- MnNiSn (space group F-43m), (110) surface, 4.1 Å film: DFT-HSE06 net magnetic moment μ 1.47 μ_B/atom
- hafnium pentatelluride (space group Cm), atomically thin sheet, 3-layer-thick film: N12-SX computed band gap 0.65 eV; vs experiment: bulk HfTe5 (Cmcm): band gap 0.03 eV (single crystal, 185 K, ARPES)
- MgSnAt4, neutral Sn vacancy in a sheet, 36-atom cell: HISS ionization energy 6.04 eV
- AlCoNiPt (space group Cm), substitutional Sn impurity at the Al site (Sn_Al), substitution level 1/9: DFT-r2SCAN substitution energy 1.83 eV
- Cu₂SnTe₃ (space group Imm2): MS-B86bl density of states within about 0.2 eV of the Fermi energy 0.119 states/eV per atom
- Hg3SeTe2 (space group P3m1), neutral Hg-on-Se antisite (site 2 of 2), 36-atom cell: r2SCAN+D3(BJ)-ATM maximum site-projected spin moment 0.000 μ_B
- Ta2Ru5As (space group Pbam), (100) surface, 5.4 Å film: DFT-r2SCAN E_vac − E_F 4.23 eV
- C₄FeHgN₄S₄ (space group I4̄), substitutional B impurity at the C site (B_C), 25% B doping: DFT-r2SCAN M_tot per cell 5 μ_B, maximum site-projected spin moment 3.638 μ_B
- Fe₃Pd₅ (space group P4/mmm): DFT-PBEsol cell length a 2.704 Å, c-axis lattice parameter 14.85 Å, ρ 10.70 g/cm3, mean NN distance 2.613 Å, separation of the closest pair of atoms 2.607 Å
- monoclinic zinc diarsenide, substitutional Pt impurity at the Zn site (Pt_Zn) (site 2 of 2), substitution level 1/8: DFT-HSE06 (remark: doubtful: it includes the strain energy of another functional's geometry) substitution energy 0.70 eV
- MoSi₂Ti₂ (space group P4/mbm), substitutional Cr impurity at the Mo site (Cr_Mo), substitution level 1/6: DFT-r2SCAN density of states within about 0.4 eV of the Fermi energy 0.471 states/eV per atom
- CuHf₄P (space group P4/mcc), substitutional Ni impurity at the Cu site (Ni_Cu), substitution level 1/4: DFT-r2SCAN density of states within about 0.4 eV of the Fermi energy 0.777 states/eV per atom